In experiments on LaCuO2 (R-3m), the highest zone-centre phonon is 652 cm⁻¹ (3-layer polytype, powder, Raman). At the PBEsol level, 3R-LaCuO2 (remark: without LO-TO splitting) shows an ω_max(Γ) of 654 cm-1.
At the LDA level, GaBP2 [P-4m2] (remark: without LO-TO splitting) shows an ω_max(Γ) of 678 cm-1.
When HgS (F-43m) is measured, the highest zone-centre phonon is 177 cm⁻¹ (film, optical spectra). According to PBEsol, β-mercuric sulfide [F-43m, no. 216] (remark: without LO-TO splitting) has an ω_max(Γ) of 171 cm-1.
According to PET-OMat-S (machine-learned potential), half-Heusler HfNiSi (under 4 GPa pressure) (remark: without LO-TO splitting) has an ω_max(Γ) of 317 cm-1.